1. beta-Nb2C (P-31m), Cr substituting for Nb, 1 in 18: hybrid DFT (HSE06) (remark: doubtful: it includes the strain energy of another functional's geometry) substitution energy 2.47 eV
2. Ca₂Ge₃Pd₆ (P31m, trigonal), neutral Pd vacancy (V_Pd) (10-fold site), 33-atom cell, from the pure elements: PET-MAD-S 1.6 (machine-learned potential) defect formation energy 1.28 eV
3. Sr4Pt2Pd (R-3m): SOGGA11 energy of formation -0.46 eV per atom
4. Co₃Ni₃Pd (I4mm, tetragonal): DFT (r2SCAN) net moment 1.15 μB per atom
5. Hf3TaS2Se6 (P2/m), neutral Se-on-S antisite, 36-atom cell, from the pure elements: HSE06+D3(BJ) (remark: doubtful: it includes the strain energy of another functional's geometry) defect formation energy 0.47 eV
6. Pb2CdSe2Te (Immm), (010) surface, 6.1 Å film: DFT (PBEsol) ionization potential 4.46 eV
7. IrPtSi4 (Fddd), Ga substituting for Si, 1 in 16: DFT (r2SCAN) density of states within about 0.4 eV of the Fermi level 0.231 states/eV per atom
8. HfSeTe (Cm, monoclinic), substitutional I impurity at the Te site (I_Te) (site 4 of 5), 1 in 10: r2SCAN+D3(BJ) substitution energy -0.30 eV
9. As₄Sc₅Se (I4/m, tetragonal), neutral Sc vacancy (V_Sc) (next to 5 As and 1 Se), 30-atom cell: DFT (r2SCAN) density of states within about 0.4 eV of the Fermi level 0.133 states/eV per atom
10. AlMg₃Y₃Zn₂ (P31m, trigonal): r2SCAN+SOC density of states within about 0.4 eV of the Fermi level 0.583 states/eV per atom
11. Co₄Ge₆Sr, (001) film, about 8 Å thick (on the ordered crystal's own axes), with Si for the outermost Ge: vdW-DF-cx ionization potential 4.36 eV
12. MoRh7 (Fm-3m), neutral Rh vacancy (next to 12 Rh), 32-atom cell, Rh-rich: PET-OMAD-S (machine-learned potential) defect formation energy 1.92 eV
13. ZrAg2In (Fm-3m), (110) surface, 7.1 Å film: BEEF-vdW work function 4.52 eV
14. famatinite Cu3SbS4 (I-42m), Sn substituting for S, 25% Sn: DFT (PBEsol) lattice constant a 5.339 Å, lattice constant c 11.53 Å, mean distance from the doped site to its 4 nearest neighbours 2.657 Å, change in volume per atom 7.608 %
15. HfZr12Zn3 (P4/mmm), neutral Zr-on-Zn antisite (site 1 of 2), 32-atom cell, from the pure elements: DFT (PBEsol) defect formation energy 1.52 eV
16. Ag2Al2SSe3 (C2): DFT (PBEsol) (remark: doubtful) mean electronic relative permittivity 7.046, long-wavelength refractive index (mean over directions) 2.654
17. trigonal lithium niobate: DFT (LDA) theoretical widest gap near the Fermi level 3.442 eV, theoretical gap between filled and empty levels 3.442 eV [expt.: optical gap = 3.85 eV (single crystal, congruent composition, absorption edge at 322 nm)]
18. fergusonite yttrium tantalate (C2/c, monoclinic), substitutional Ce impurity at the Y site (Ce_Y), 1 in 4: DFT (r2SCAN) (remark: doubtful: it includes the strain energy of another functional's geometry) substitution energy 0.67 eV
19. GaHfMn₄ (F-43m, cubic), neutral Hf vacancy (V_Hf), 24-atom cell, from the pure elements: hybrid DFT (HSE06) (remark: doubtful: it includes the strain energy of another functional's geometry) defect formation energy 2.20 eV
20. barium peroxide (Pnma, orthorhombic): DFT (r2SCAN) volume 20.3 Å³ per atom [expt.: BaO2 (I4/mmm): volume = 16.52 Å³/atom (diffraction)]
21. As₂Pd₈Sn (P-1, triclinic), substitutional Au impurity at the Pd site (Au_Pd) (13-fold site), 1 in 24: DFT (r2SCAN) substitution energy 0.46 eV
22. Ni₂SeY₂ (R-3m, rhombohedral): DFT (r2SCAN) volume 20.3 Å³ per atom
23. copper aluminate spinel, substitutional Cl impurity at the O site (Cl_O), 1 in 16: SOGGA density of states within about 0.4 eV of the Fermi level 0.445 states/eV per atom, spin polarisation near the Fermi level -58.48 %, net spin moment of the cell 2.999 μB, largest spin moment on one atom 0.560 μB
24. Pt₆SiY₂ (R-3m, rhombohedral): DFT (r2SCAN) lattice constant a 5.621 Å, lattice constant c 17.39 Å, density 14.41 g/cm³, mean distance to the nearest neighbour 2.514 Å, mean distance from Pt to its nearest neighbour 2.395 Å